DFT results

AlVO4 (Cmcm) by PBEsol -> ε(0) 9.5
Be1 Mg3 Se1 Te3 (Cm, #8) by PBEsol -> ε(0) 8.7
ScGa5N6 (Cm) by r2SCAN -> ε(0) 10.6
Br1 Ca4 Cl1 H6 (C2/m, #12) by PBEsol -> ε(0) 13.8
Ba2 La1 O6 Sb1 (C2/m, #12), on the lattice of Ba2LaBiO6 by r2SCAN -> ε(0) 31.1; vs expt.: unstrained Ba2 La1 O6 Sb1 (R-3): static permittivity 15.8 (polycrystal, resonant modes of a filled microwave cavity)
ordered LiIn0.5Ga0.5Se2 (I-4, #82), at 4.5 GPa by PBEsol -> ε(0) 8.8
B1 Cu1 S2 (I-42d, #122), +2.25% biaxial strain in the (100) plane by PBEsol -> ε(0) 9.9
Cs3 O2 S2 Ta1 (Imm2, #44) by PBEsol -> ε(0) 6.7
Al5P3As2 (Imm2) by PBEsol -> ε(0) 10.9
RbPtO6Cl (P312) by r2SCAN -> ε(0) 8.3
Lu1 O4 Sb1 (I41/a, #88) by r²SCAN+D3(BJ) -> ε(0) 34.5
cesium hexafluorostannate(IV) (Cs2SnF6) (P-3m1, #164) by r2SCAN -> ε(0) 6.3